Calculated properties

zinc-blende cadmium telluride by GW (G0W0@r²SCAN) => calculated band gap 1.8 eV [measured: band gap 1.44 eV (cubic, direct)]
RbBiS2 in P21/c by r²SCAN+rVV10 => calculated band gap 1.9 eV [measured: RbBiS2 (R-3m): band gap 1.36 eV (300 K, thermal gap)]
CdSb₂S₃Br₂ in P2₁/m by HSE => calculated band gap 1.7 eV
Sr₂ZnO₂I₂ in C2/m by r²SCAN+rVV10 => calculated band gap 4.0 eV
Tl₂Sn in I4/mmm by r²SCAN => calculated band gap 0.0 eV
Li₂SiO₃ (lithium metasilicate) in Cmc2₁ by HSE => calculated band gap 7.2 eV
ICl (iodine monochloride) in P2₁/c by rev-vdW-DF2 => calculated band gap 1.5 eV
GaAlO3 in R-3c by HSE => calculated band gap 4.8 eV [measured: GaAlO3 (alloy, R-3c): band gap 6.45 eV (film, XPS energy-loss onset)]
SbCl₂F in P-1 by HSE => calculated band gap 4.5 eV
ordered Sr₀.₅Ca₀.₅As in P-62m by DD-RSH-CAM with spin-orbit coupling => calculated band gap 0.8 eV
SrLaBr5 in P21/m by r²SCAN+rVV10 => calculated band gap 3.2 eV
LiB₃N₃I in P3 by rev-vdW-DF2 => calculated band gap 3.9 eV